Computed values

trigonal PdPtCs4C4 [P-3m1, #164]; PBEsol; cell volume per atom 28.3 Å3/atom
orthorhombic Ni2CoFe [Pmm2, #25], biaxial ε_∥ = -1%, (001) plane; PBEsol; cell volume per atom 10.5 Å3/atom
tetragonal NiRuGe2 [P4/mmm, #123], biaxial ε_∥ = +3%, (001) plane; PBE; strain component in the direction normal to (001) -3.197 %
monoclinic GaB5N3Sb3 [C2, #5]; PET-MAD-S 1.6+D3(BJ) (machine-learned potential); cell volume per atom 18.2 Å3/atom
tetragonal SiIn [I-4m2, #119], at 1 gigapascals; PW91; cell volume per atom 21.8 Å3/atom
δ-HfN, uniaxial strain ε = -3% along [001]; RPBE; cell volume per atom 11.8 Å3/atom; vs lab value: unstrained HfN (Fm-3m): volume = 11.53 Å³/atom (diffraction)
monoclinic Hg2Cd2STe3 [Pm, #6], biaxial ε_∥ = +2.4%, (100) plane; PW91; strain energy E_s 4.137 meV per atom; ⟨σ_∥⟩ (tension positive) 0.800 GPa
monoclinic RuO4 [C2/c, #15], biaxial ε_∥ = -1.5%, (100) plane; PET-MAD-S 1.6+D3(BJ) (machine-learned potential); cell volume per atom 14.9 Å3/atom